First-principles data

We ran rSCAN on Al₂Ru in #225 and found that its volume is 16.5 A^3/atom.
We ran PBE+D3(BJ) on HfSe₆VZr in #156 and found that its volume is 22.4 A^3/atom.
We ran PBE on Cl₄MnZn in #65 and found that its volume is 22.6 A^3/atom.
When AlN₃Sc₂ in #12 (-1.5% uniaxial strain along [100]) is calculated with PET-MAD-S 1.6+D3(BJ) (machine-learned potential), the volume is 10.1 A^3/atom.
We ran SevenNet-0 (machine-learned potential) on AsCd₂F in #187 and found that its volume is 24.0 A^3/atom.
We ran GFN1-xTB (tight binding) on Al₅InP₆ in #8 (-2% uniaxial strain along [010]) and found that its volume is 22.1 A^3/atom.
In the lab, SiC (F-43m) shows a volume of 10.35 Å³/atom (diffraction). When 3C-SiC in F-43m is calculated with SevenNet-l3i5+D3(BJ) (machine-learned potential), the volume is 10.3 A^3/atom.
We ran r2SCAN on Ge₂Ni₃Pt₅Si₆ in #6 and found that its volume is 14.2 A^3/atom.
When PdNiSi2 in Pmc21 is calculated with PBE, the volume is 13.6 A^3/atom.
When Gd2Au2GaAs in P-6m2 is calculated with SevenNet-0 (machine-learned potential), the volume is 22.1 A^3/atom.
We ran PBE on BaCaMg2O4 in P4/mmm and found that its volume is 14.6 A^3/atom.
We ran PBE+SOC on CGeSn₂ in #156 and found that its volume is 23.4 A^3/atom.
We ran LDA on Mg₂O₄Pt in #74 (-1.5% uniaxial strain along [001]) and found that its volume is 10.7 A^3/atom.
When ordered Si₀.₅Ge₀.₅ in #194 is calculated with PET-OMat-S (machine-learned potential), the volume is 18.4 A^3/atom.
We ran PBEsol on NiPt₂Si₄Ti in #6 and found that its volume is 14.5 A^3/atom.
We ran PBEsol on FeLi₂P₂Se₆ in #149 and found that its volume is 20.8 A^3/atom.
When SnSi3 in R3m is calculated with PET-OMAD-S (machine-learned potential), the volume is 23.3 A^3/atom.
When B₄CoFe₃ in #6 is calculated with PET-OMat-S (machine-learned potential), the volume is 7.9 A^3/atom.
When Ba₂O₆PbSn in #123 (+0.75% uniaxial strain along [100]) is calculated with PBEsol, the volume is 15.0 A^3/atom.
When AlCu₂GaO₄ in #164 (+1% biaxial strain in the (0001) plane) is calculated with PBEsol, the volume is 10.8 A^3/atom.
When Bi2RuFeO6 in R3 (+2% biaxial strain in the (0001) plane) is calculated with PET-OMat-S (machine-learned potential), the volume is 13.4 A^3/atom.
When Al₂CoRu in #139 (+2% uniaxial strain along [100]) is calculated with MACE-MPA-0 (machine-learned potential), the volume is 12.8 A^3/atom.
We ran PBEsol on LaRhGe3 in I4mm (+2.4% biaxial strain in the (110) plane) and found that its volume is 19.9 A^3/atom.
We ran CHGNet 0.3.0 (machine-learned potential) on CCoO₂Sr in #123 and found that its volume is 11.4 A^3/atom.
When AlAs₄Ga₆P₃ in #160 is calculated with GFN1-xTB (tight binding), the volume is 23.0 A^3/atom.
We ran PBEsol on ordered Ta₀.₁₂₅Nb₀.₈₇₅N in #10 and found that its volume is 10.5 A^3/atom.
In the lab, unstrained O2Ti (P42/mnm) shows a volume of 10.39 Å³/atom (diffraction). When rutile O₂Ti (-3% biaxial strain in the (100) plane) is calculated with PBE, the volume is 10.4 A^3/atom.
When AlCu₂InO₄ in #164 (-1.6% biaxial strain in the (0001) plane) is calculated with PBE+D3(BJ), the volume is 11.7 A^3/atom.
We ran PBE on CFe₆PbSn₃ in #194 and found that its volume is 15.5 A^3/atom.
When PtIrGe2 in Pmc21 (-1.6% biaxial strain in the (001) plane) is calculated with PBEsol, the volume is 15.4 A^3/atom.
Measurements on MnFeAs (P-62m) at ambient pressure find a volume of 13.38 Å³/atom (diffraction). When MnFeAs in P-62m (at 6 GPa) is calculated with PET-OMat-S (machine-learned potential), the volume is 12.4 A^3/atom.
When Hf₂N₅Nb₃ in #166 (at 20 GPa) is calculated with PBEsol, the volume is 10.2 A^3/atom.